Simulation summary

AgAl5Ni4 (No. 123), (110)-oriented surface, film 6.1 angstroms in thickness by BEEF-vdW (remark: doubtful: it includes the strain energy of another functional's geometry) => surface energy 1.47 J/m^2
MnPPt5 (No. 123) by r2SCAN+rVV10 => electronic DOS in a window of about ±0.4 eV centered on the Fermi energy 0.408 states/eV per atom, DOS spin polarization near E_F 21.91 %, max. atomic spin moment m_s 4.273 μB [experiment: ordered moment = 3.051 μB (for Mn, 9 K, powder neutron diffraction)]
In3Pd2Sc3 (No. 189), (10-10)-oriented surface, film 6.4 angstroms in thickness by optB88-vdW => workfunction 3.90 eV
AuBr5La4 (No. 12), (010)-oriented surface, film 6.1 angstroms in thickness by r2SCAN => surface energy 0.55 J/m^2
Bi4Sb2Se3Te6 (No. 156), P_Se (site 3 of 3), substituted fraction x = 1/9 by r2SCAN+D3(BJ) => theoretical widest band gap in the vicinity of the Fermi level 0.446 eV, theoretical gap between the highest occupied and lowest unoccupied levels 0.000 eV
Pd9AuSn2 (P4/mmm) by HSE06 => electronic DOS in a window of about ±0.4 eV centered on the Fermi energy 0.501 states/eV per atom
La2RhAs2 (P63/mmc), (11-20) surface, 4.2 Å film by rev-vdW-DF2 (remark: doubtful: it includes the strain energy of another functional's geometry) => surface energy 1.16 J/m^2
AuCu6Mn (No. 187), Mn_Cu^{0} (site 1 of 2), 24-atom host supercell by r2SCAN (remark: not the ground state) => electronic DOS in a window of about ±0.4 eV centered on the Fermi energy 0.378 states/eV per atom, DOS spin polarization near E_F -16.66 %, total spin moment per cell 17.36 μB, max. atomic spin moment m_s 4.132 μB